{"compound": "C6H3Cl3", "space_group": "C2/c, no. 15", "system": "ε_biax = -2.4% in the (001) plane, all other strains zero", "method": "GW (G₀W₀@r²SCAN)", "calculated smallest valence-to-conduction band gap at the same k-point [eV]": 6.246}
{"compound": "B-Ta2O5", "system": "+1.5% axial strain in the [100] direction", "method": "HSE", "calculated smallest valence-to-conduction band gap at the same k-point [eV]": 4.744, "E(ε) − E(0) [meV atom⁻¹]": 2.174, "σ (uniaxial, tension positive) [GPa]": 4.056, "lab value": "unstrained Ta2O5 (Amm2): band gap = 4.0 eV (powder, diffuse reflectance)"}